DFT results

formula & space group & system & method & result & observed \\
\hline
CaCdPH & P63mc & - & r²SCAN & mean electron mass 0.46 electron masses & - \\
BiGaAs2 & R3m & on the lattice of BiSbAs2 & HSE & theoretical band gap 0.0 eV & - \\
FePt3 & R-3m & - & GGA-PBEsol & elastic constant C12 188.6 GPa; elastic constant C13 167.8 GPa; elastic constant C33 399.8 GPa; elastic constant C44 59.14 GPa; largest spin moment on one atom 2.945 μB; Poisson's ratio (Hill average) 0.344 & FePt3 (Pm-3m): ordered moment = 3.3 μB (for Fe) \\
ordered In₀.₆Ga₀.₄As₀.₆Sb₀.₄ & Imm2 & +3% uniaxial strain along [010], other dimensions held & r²SCAN & energy relative to the unstrained cell 7.650 meV/atom; uniaxial stress, positive in tension 2.827 GPa & - \\
Co-Pt-Pd compound Co₂Pt₃Pd₂ & C2/m & no spin & vdW-DF-C09 & theoretical band gap 0.0 eV & - \\
CuFe2CoNi & P4mm & - & PET-OMat-S (machine-learned potential) & volume 11 Å³ per atom & - \\
Ge₃Se₂Te & P3m1 & - & r²SCAN+rVV10 & elastic constant C33 37.79 GPa; elastic constant C44 34.41 GPa; Poisson's ratio (Hill average) 0.219; longitudinal speed of sound in a polycrystal 3.632 km/s; transverse speed of sound in a polycrystal 2.179 km/s; elastic Debye temperature 248.0 K & - \\
ordered Cd₀.₈Mg₀.₂S₀.₆Te₀.₄ & Cm & - & GGA-PBEsol & mean electron mass 0.11 electron masses & - \\
YbLa₂O₄I & P4/mmm & +1% biaxial strain in the (001) plane & HSE & volume 20 Å³ per atom & - \\
CaPAsO₆ & P312 & - & vdW-DF3-opt2 & theoretical band gap 4.5 eV & - \\
Mn2Pd3Ni & C2/m & -1.6% uniaxial strain along [010] & optPBE-vdW & volume 14 Å³ per atom & - \\
Hg₃PI₃ & Pm & - & HSE12 & theoretical smallest direct gap 1.825 eV; hole mass (harmonic mean over directions) 0.346 m_e & - \\
Ca-La-Gd-Cu compound CaLaGdCu₆ & P6₃/mmc & - & r²SCAN & volume 19 Å³ per atom & - \\
Ni & - & +1.5% uniaxial strain along [111], other dimensions held & LDA & density of states within about 0.2 eV of the Fermi level 1.785 states/eV per atom; mean Fermi velocity 2.683 10⁵ m/s; spin polarisation near the Fermi level -79.34 %; largest spin moment on one atom 0.609 μB & unstrained Ni (Fm-3m): ordered moment = 0.62 μB (for Ni, neutron scattering) \\
AsSe & P21/c & - & HSE06+D3(BJ) & theoretical smallest direct gap 2.165 eV & - \\
ordered ZrRhSb₀.₂₅As₀.₇₅ & P4̄3m & -1.5% uniaxial strain along [001] & HSE & density 8.242 g/cm³; mean distance to the nearest neighbour 2.628 Å; shortest distance from Sb to its first shell of neighbours 2.671 Å; longest distance from Sb to its first shell of neighbours 2.671 Å; mean transverse strain 0.520 % & - \\